1. B13P2 in R-3m, pressure: 8 GPa: r2SCAN meta-GGA lattice parameter along the a axis 6.001 Å, c-axis lattice parameter 12.41 Å, density ρ 2.606 g/cm^3, average nearest-neighbor distance 1.741 Å, avg. NN distance at the P site (4 neighbors) 1.842 Å [expt.: B13P2 (R-3m) at ambient pressure: a = 5.984, c = 11.85 Å, density = 2.75 g/cm³ (X-ray)]
2. monoclinic O2Zr, (001)-plane biaxial strain: -3%: GGA-PBEsol lattice parameter along the a axis 4.974 Å, b-axis length 5.056 Å, c-axis lattice parameter 5.451 Å, density ρ 6.039 g/cm^3, average nearest-neighbor distance 2.039 Å, minimum distance from Zr to its nearest neighbors 2.000 Å [expt.: O2Zr (P21/c): a = 5.147, b = 5.205, c = 5.319 Å (powder XRD, on the paper's own axes); unstrained O2Zr (baddeleyite, P21/c): density = 5.69 g/cm³ (specific gravity of pigment)]
3. Sr2ZnWO6 in P21/c, -0.75% biaxial strain in the (001) plane: GGA-PBE lattice parameter along the a axis 5.634 Å, b-axis length 5.635 Å, c-axis lattice parameter 9.846 Å, density ρ 6.740 g/cm^3, average nearest-neighbor distance 2.072 Å, minimum distance from W to its nearest neighbors 1.933 Å [expt.: Sr2ZnWO6 (P21/c): a = 5.632 Å (powder XRD, on the paper's own axes)]
4. LuEu2Ni2P3 in Cmcm: PBE+U lattice parameter along the a axis 4.022 Å, b-axis length 11.23 Å, c-axis lattice parameter 13.55 Å
5. BaSrTi2O6 in R3m: GGA-PBEsol lattice parameter along the a axis 5.573 Å, c-axis lattice parameter 13.68 Å, density ρ 5.642 g/cm^3, average nearest-neighbor distance 2.066 Å
6. Mn2Fe2PdNi3 in P4mm: GGA-PBEsol lattice parameter along the a axis 2.633 Å, c-axis lattice parameter 13.72 Å, density ρ 8.800 g/cm^3, average nearest-neighbor distance 2.499 Å, minimum distance from Fe to its nearest neighbors 2.466 Å, longest Fe–X distance (X = first-shell neighbor) 2.640 Å
7. Al2P7Sc5 in C2/m, (010)-plane biaxial strain: -2%: r2SCAN meta-GGA lattice parameter along the a axis 11.56 Å, b-axis length 5.320 Å, c-axis lattice parameter 8.092 Å, density ρ 3.336 g/cm^3, average nearest-neighbor distance 2.516 Å, minimum distance from P to its nearest neighbors 2.437 Å
8. ClCsHK in P4mm, uniaxial strain ∥ [001]: -1.2%: GGA-PBEsol lattice parameter along the a axis 4.373 Å, c-axis lattice parameter 6.826 Å, density ρ 2.652 g/cm^3, average nearest-neighbor distance 2.890 Å, minimum distance from H to its nearest neighbors 2.662 Å, longest H–X distance (X = first-shell neighbor) 2.662 Å